DFT results

Compound & Symmetry & Case & expt. & Functional & Result \\
\hline
NiGeS$_{3}$ & P$\bar{3}$1m, No. 162 & on the lattice of SnGeS3 & - & r2SCAN+rVV10 & average nearest-neighbour interatomic distance 2.366 angstrom; average Ni-site bond length (6 nearest neighbors) 2.435 angstrom \\
3R-molybdenum disulphide & - & - & volume = 17.61 Å³/atom (diffraction) & r2SCAN+D3(BJ) & V/N 17.8 Å³ per atom \\